Calculated properties

In2O6BrCl (space group R3m) / HSE06 / calculated smallest direct gap 4.456 eV / shear modulus (Hill average) 4.81 GPa / Young's modulus (Hill average) 12.58 GPa / elastic constant C11 29.32 GPa / elastic constant C12 14.31 GPa / elastic constant C13 6.17 GPa
KBe4As3 (space group P4/mmm) / HSE06 / calculated smallest direct gap 1.529 eV
CaInBr3 (space group R3m) / DD-RSH-CAM / calculated smallest direct gap 5.673 eV
PbHg2Zn3Se6 (space group Pmm2) / GLLB-SC / calculated smallest direct gap 1.223 eV
naphthalene (C10H8), at 1.5 GPa / GLLB-SC / calculated smallest direct gap 4.368 eV [experiment: C10H8 (P21/c) at ambient pressure: band gap = 5.0 eV (lower end of the quoted range of measured gaps)]
RbLi2BrCl2 (space group Immm), -1.6% uniaxial strain along [010] / N12-SX / calculated smallest direct gap 6.213 eV
Mg3Zn3Se5Te (space group P3m1), on the lattice of Cd3Zn3Se5Te / BLYP / calculated smallest direct gap 0.703 eV
C4H10N2O2 (space group Pnma), +1.6% biaxial strain in the (100) plane / PBEsol+D3 / calculated smallest direct gap 4.319 eV